- MoAs (molybdenum monoarsenide) (No. 187), (213̄1) surface: r2SCAN γ_surf 1.73 J m-2
- Ge1 In4 Sb2 Te1 (No. 121): r2SCAN+rVV10 ρ 5.59 g/cm³, formation energy ΔEcp relative to the most competing phases 6 meV per atom, cohesion energy 3.03 eV atom⁻¹
- Ag1 Ga1 Mg1 Te3 (No. 8): HSE06+D3 calculated Eg^dir 1.18 eV, calculated Eg^SOC 1.06 eV, ρ 5.36 g/cm³, formation energy ΔEcp relative to the most competing phases 53 meV per atom
- Al1 In3 O6 (No. 148), Be interstitial defect (Beᵢ): the study of a defect (r2SCAN, against HSE06's band edges) defect formation energy at mid-gap under the most favorable growth conditions 0.42 eV, interstitial formation energy at mid-gap (elemental reference) -2.60 eV
- CaFe2O4-type strontium yttrium oxide: an estimate of Ce³⁺'s light (r2SCAN+U ΔSCF and a learned potential's force constants) estimated Stokes shift of the Ce³⁺ emission 0.33 eV, predicted full width at half maximum of each of the two Ce³⁺ emission sub-bands at 300 K 243 meV
- Li3 O6 Sb1 Zn2 (No. 12): HSE06 calculated E_gap 4.60 eV
- Ag2 Ge1 Hg1 Te4 (No. 82), neutral Ge vacancy defect (VGe): r2SCAN+rVV10 M_tot(with vacancy) − M_tot(pristine) 0.00 μ_B
- As2 Ba2 Ge1 (No. 14): HSE06 calculated Eg^dir 1.17 eV, calculated Eg^SOC 0.91 eV
- Br6 Cu2 Mo1 (No. 12), (021) surface: r2SCAN+rVV10 γ_surf 0.27 J m-2
- Nb4 Ni1 Si1 (No. 124), (201) surface, no spin: r2SCAN γ_surf 2.69 J m-2
- Rh1 Si2 Y2 (No. 12): r2SCAN+rVV10 magnetic moment per atom 0.12 Bohr magnetons per atom
- zinc-blende gallium nitride (No. 216): HSE06 calculated Eg^dir 3.05 eV [experimental value: band gap = 3.24 eV (zincblende, 300 K, direct)]
- Ag1 Al1 P2 S6 (No. 5): r2SCAN+rVV10 ρ 3.18 g/cm³, formation energy ΔEcp relative to the most competing phases -14 meV per atom, cohesion energy 3.78 eV atom⁻¹
- Au2 Ga2 Hf1 Zr1 (No. 187), (112̄0) surface: r2SCAN (remark: on (11−20), N next to Zr, H to Hf and Zr) r²SCAN co-adsorption energy of adjacent NH₃ fragments -1.76 eV
- Pb2SiS4 (P21/c): r2SCAN formation enthalpy -0.75 eV atom⁻¹
- joséite-A (Bi₄TeS₂): r2SCAN+D4 ρ 7.97 g/cm³, formation energy ΔEcp relative to the most competing phases 64 meV per atom, density of states at the Fermi level 0.06 per eV per atom [experimental value: density = 8.1 g/cm³ (joseite)]
- Ba5 Ga5 Sn1 (No. 187): r2SCAN magnetic moment per atom 0.00 Bohr magnetons per atom
- Ag1 Cu1 Ga1 In1 Te4 (No. 82), (110) surface: r2SCAN γ_surf 0.32 J m-2
- Sr4PtO6 (R-3c): r2SCAN+rVV10 ρ 6.60 g/cm³, formation energy ΔEcp relative to the most competing phases -83 meV per atom, cohesion energy 5.37 eV atom⁻¹
- Bi1 Rh1 Sm1 (No. 62): r2SCAN+rVV10 ρ 11.22 g/cm³, formation energy ΔEcp relative to the most competing phases 7 meV per atom, density of states at the Fermi level 0.55 per eV per atom
- Pd1 Rb2 Se2 (No. 71), neutral Se vacancy defect (VSe): r2SCAN+rVV10 M_tot(with vacancy) − M_tot(pristine) 0.00 μ_B
- Sc1 Si7 Zr16 (No. 97): r2SCAN bulk elastic modulus 120 GPa
- YZnPO (R-3m), (10-14) surface: r2SCAN γ_surf 0.68 J m-2
- wurtzite-stannite Cu₂MgSiSe₄: HSE06 calculated Eg^dir 2.11 eV
- Ca2MgGe2O7 (P-421m), (101) surface: r2SCAN γ_surf 0.90 J m-2
- Ta5Ga3 (I4/mcm), (114) surface: r2SCAN γ_surf 2.58 J m-2
- spinel magnesium orthogermanate, start: r²SCAN: G0W0 from r2SCAN minimum direct gap from r²SCAN-based G₀W₀ 6.56 eV, lowest direct bandgap relative to the fundamental bandgap (one-shot GW from r2SCAN) 0.00 eV [experimental value: Mg2GeO4 (spinel, Fd-3m): optical gap = 5.1 eV (film, spectroscopic ellipsometry)]
- N4 Zn1 Zr8 (No. 87), Ga interstitial defect (Gaᵢ): r2SCAN net spin moment change of the simulation cell after inserting one gallium atom 0.00 μ_B
- Au2 Y1 (No. 139): r2SCAN+rVV10 formation enthalpy -0.91 eV atom⁻¹ [experimental value: formation enthalpy = -253.8 kJ/mol (high-temperature direct synthesis calorimetry)]
- Ag1 Cd2 Ga1 Te4 (No. 121): DD-r2SCANH with spin-orbit coupling calculated E_gap 1.35 eV
- Sr2Ta2O7 (Cmcm): HSE06 calculated Eg^dir 4.46 eV [experimental value: band gap = 4.55 eV (powder)]
- Ca2 Ir2 O7 (No. 74): r2SCAN formation enthalpy -1.81 eV atom⁻¹